DFT-HSE06 run on Cu2GeTe3 (Imm2) finished: mean density of states in a window of roughly ±0.2 eV centred on E_F = 0.065 states/eV per atom
DFT-r2SCAN run on MgRh5 (P-62m), biaxially strained by +1% in the (0001) plane finished: mean density of states in a window of roughly ±0.2 eV centred on E_F = 1.153 states/eV per atom, strain energy = 3.288 meV/atom, mean in-plane normal stress in the tension-positive convention = 3.739 GPa
LDA+SOC run on TaPtGe (P21/m) finished: mean density of states in a window of roughly ±0.2 eV centred on E_F = 0.382 states/eV per atom
DFT-HSE06 run on Sc4S (R-3m) finished: mean density of states in a window of roughly ±0.2 eV centred on E_F = 0.968 states/eV per atom, VRH shear modulus G = 22.20 GPa, isotropic Young's modulus in the Voigt–Reuss–Hill (VRH) scheme = 59.88 GPa, elastic stiffness c11 = 131.5 GPa, elastic stiffness c12 = 39.95 GPa, elastic stiffness c13 = 26.77 GPa
DFT-PBEsol run on CdSnSeTe (R-3m) finished: mean density of states in a window of roughly ±0.2 eV centred on E_F = 0.127 states/eV per atom, VRH shear modulus G = 25.50 GPa, isotropic Young's modulus in the Voigt–Reuss–Hill (VRH) scheme = 66.59 GPa, elastic stiffness c11 = 90.05 GPa, elastic stiffness c12 = 39.29 GPa, elastic stiffness c13 = 43.82 GPa
vdW-DF2 run on HfPdAgGa (F-43m) finished: mean density of states in a window of roughly ±0.2 eV centred on E_F = 0.430 states/eV per atom, Fermi velocity averaged over the Fermi surface = 5.466 10⁵ m/s, elastic stiffness c11 = 94.46 GPa, elastic stiffness c12 = 105.6 GPa, elastic stiffness c44 = 31.49 GPa
HSE12 run on ordered Ti0.5Hf0.5Zn2 (F-43m), in the unit cell of TiNbZn4 finished: mean density of states in a window of roughly ±0.2 eV centred on E_F = 0.230 states/eV per atom, spin polarization near the Fermi level = -2.01 %, largest local magnetic moment (spin contribution) = 1.628 μ_B
HISS run on BaSrZn4In2Ga2 (Amm2) (remark: doubtful) finished: mean density of states in a window of roughly ±0.2 eV centred on E_F = 0.304 states/eV per atom
DFT-PBEsol run on TiCoSi (P-62m), +1.2% [11-20] uniaxial strain finished: mean density of states in a window of roughly ±0.2 eV centred on E_F = 0.751 states/eV per atom, strain energy = 1.534 meV/atom, uniaxial stress (tension positive) = 2.993 GPa
DFT-PBEsol run on Cu3Al5 (P2/m) finished: mean density of states in a window of roughly ±0.2 eV centred on E_F = 0.291 states/eV per atom
DFT-r2SCAN run on L10 CoPt finished: mean density of states in a window of roughly ±0.2 eV centred on E_F = 0.756 states/eV per atom, Fermi velocity averaged over the Fermi surface = 4.587 10⁵ m/s, spin polarization near the Fermi level = -61.31 %, largest local magnetic moment (spin contribution) = 2.159 μ_B; vs lab value: ordered moment 1.7 μB (for Co, on a powder)
HSE12s run on MoPt3Al2 (P4/mmm) finished: mean density of states in a window of roughly ±0.2 eV centred on E_F = 0.385 states/eV per atom
vdW-DF2 run on MgLaAu2Zn2 (P-3m1) finished: mean density of states in a window of roughly ±0.2 eV centred on E_F = 0.627 states/eV per atom, VRH shear modulus G = 12.15 GPa, isotropic Young's modulus in the Voigt–Reuss–Hill (VRH) scheme = 33.98 GPa, elastic stiffness c11 = 92.64 GPa, elastic stiffness c12 = 58.45 GPa, elastic stiffness c13 = 34.60 GPa
DFT-HSE06 run on rutile NbO2 (P42/mnm) finished: mean density of states in a window of roughly ±0.2 eV centred on E_F = 0.281 states/eV per atom
DFT-r2SCAN run on Ti2TaSi6 (C222) finished: mean density of states in a window of roughly ±0.2 eV centred on E_F = 0.277 states/eV per atom
vdW-DF run on Ta2Se (P4/nmm), biaxially strained by +1% in the (001) plane finished: mean density of states in a window of roughly ±0.2 eV centred on E_F = 0.685 states/eV per atom, strain energy = 3.320 meV/atom, mean in-plane normal stress in the tension-positive convention = 2.630 GPa
DFT (LDA) run on TaRuNiCu (Pmmm) finished: mean density of states in a window of roughly ±0.2 eV centred on E_F = 0.230 states/eV per atom, Fermi velocity averaged over the Fermi surface = 3.700 10⁵ m/s
DFT-r2SCAN run on WAlO4 (Cmmm), biaxially strained by -1% in the (001) plane finished: mean density of states in a window of roughly ±0.2 eV centred on E_F = 0.154 states/eV per atom, strain energy = 3.314 meV/atom, mean in-plane normal stress in the tension-positive convention = -5.466 GPa
rVV10 run on ZrSe2 (R3m) finished: mean density of states in a window of roughly ±0.2 eV centred on E_F = 0.601 states/eV per atom, Fermi velocity averaged over the Fermi surface = 1.421 10⁵ m/s
r²SCAN+rVV10 run on W2MoGeC4 (P3m1) finished: mean density of states in a window of roughly ±0.2 eV centred on E_F = 0.480 states/eV per atom
OFR2 run on AgIr7 (P4/mmm) finished: mean density of states in a window of roughly ±0.2 eV centred on E_F = 0.873 states/eV per atom
vdW-DF3-opt1 run on Pt3InSb (P-6m2), on the lattice of Ni3InSb finished: mean density of states in a window of roughly ±0.2 eV centred on E_F = 0.329 states/eV per atom
HSEsol run on In4AlNSb4 (R3m) finished: mean density of states in a window of roughly ±0.2 eV centred on E_F = 0.110 states/eV per atom
DFT-r2SCAN run on Cr2AlB (P63/mmc), +1.6% strain along the [11-20] axis, no transverse cell relaxation finished: mean density of states in a window of roughly ±0.2 eV centred on E_F = 0.791 states/eV per atom, strain energy = 2.717 meV/atom, uniaxial stress (tension positive) = 4.895 GPa